Simulation summary

At the DFT (LDA) level, ordered CdS₀.₆Te₀.₄ (I4̄m2, No. 119) shows a directional harmonic mean hole mass ⟨1/mh*⟩⁻¹ of 0.144 m₀.
According to rVV10, BiSBr (P2₁/m, No. 11) has a V/N of 30.7 A^3/atom. In experiments on BiSBr (Pnma), the volume is 26.00 Å³/atom (diffraction).
At the r²SCAN+D3(BJ) level, InBr₂Cl (P1, No. 1) shows a V/N of 29.9 A^3/atom.
According to DFT-PBEsol, HgPb₃S₄ (P4/mmm, No. 123) has a computed band gap of 0.00 eV.
At the PET-OMat-S (machine-learned potential) level, Al₃PdZr₂ (R3̄m, No. 166) (+3% strain along [11̄00], no Poisson relaxation) (remark: without LO-TO splitting) shows a maximum zone-center phonon frequency (no LO-TO splitting) of 415 1/cm.
At the DFT-r2SCAN level, Pt₈Sc (I4/mmm, No. 139) shows a lowest optical phonon frequency at Γ (imaginary shown as negative) of 92.30 1/cm.
According to PET-OMAD-S (machine-learned potential), CdSr₂H₆ (Fm3̄m, No. 225) (remark: without LO-TO splitting) has a maximum zone-center phonon frequency (no LO-TO splitting) of 1248 1/cm.
According to DFT-r2SCAN, RhNiF₆ (R3̄, No. 148) has a maximum local spin moment of 1.806 Bohr magnetons.
According to DFT-r2SCAN, FeNaO₆Br (P312, No. 149) (remark: doubtful) has an effective mass of electrons of 3.42 m₀.
According to BEEF-vdW, Ga₂Cu₄Pt₅Ni (C2/m, No. 12) has a V/N of 14.1 A^3/atom.
At the HSEsol level, Li2AgCu2 (I4/mmm) shows a computed band gap of 0.00 eV.
According to DFT-HSE06, Y4Au3Zn (P4/mmm) has a computed band gap of 0.00 eV.
At the DFT-HSE06 level, TaV2 (I4/mmm) shows a computed band gap of 0.00 eV. When TaV2 (C-15, Fd-3m) is measured, the band gap is 0 eV (a metal, no gap).
At the DFT-r2SCAN level, LuNbO4 (C2/m) shows a formation enthalpy of -3.35 eV/atom.
At the BEEF-vdW level, 1T-TaSe₂ shows a near-Fermi-level density of states (DOS, window half-width ≈ 0.2 eV) of 0.558 states/eV per atom and an average band velocity magnitude at EF of 4.797 10⁵ m/s.
At the PET-OMAD-S (machine-learned potential) level, GeSiS4 (I-4) shows a V/N of 22.7 A^3/atom.
According to DFT-PBEsol, rutile SnO2 (P42/mnm) (at 10 GPa) has an effective mass of electrons of 0.20 m₀. When SnO2 (P42/mnm) at ambient pressure is measured, the electron mass is 0.3 m_e (density-of-states).
According to DFT (LDA), SnCu₂MgTe₃Se (Cm, No. 8) (remark: doubtful: the gap is so narrow that the bands may be crossed or inverted) has a computed lowest direct bandgap of 0.070 eV.
According to PET-OMat-S (machine-learned potential), AuAgMg₂Ba (I4mm, No. 107) has a Hill shear modulus of 14.34 GPa, a Hill Young's modulus EH of 38.14 GPa, a C11 of 49.51 GPa, a C12 of 30.05 GPa, a C13 of 30.52 GPa and a C33 of 55.80 GPa.
At the DFT-HSE06 level, CoSi₂ (I4/mcm, No. 140) shows a V/N of 11.7 A^3/atom. When CoSi2 (Fm-3m) is measured, the volume is 12.87 Å³/atom (diffraction).
According to DFT-HSE06, eta-Ti3N2 (R-3m) (remark: without LO-TO splitting) has a maximum zone-center phonon frequency (no LO-TO splitting) of 560 1/cm.
According to BEEF-vdW, AgInAs₂ (P2/m, No. 10) has a near-Fermi-level density of states (DOS, window half-width ≈ 0.2 eV) of 0.398 states/eV per atom.
According to PBEsol+DMFT, CoTa₅ (P2/m, No. 10) has a maximum PM-phase persistent d-shell moment of 0.517 Bohr magnetons, a max. instantaneous d moment of 1.551 Bohr magnetons and an effective mass enhancement of 1.433.
According to PET-MAD-S 1.6 (machine-learned potential), Ag3Au3TaNbS8 (C222) has a formation enthalpy of -0.50 eV/atom.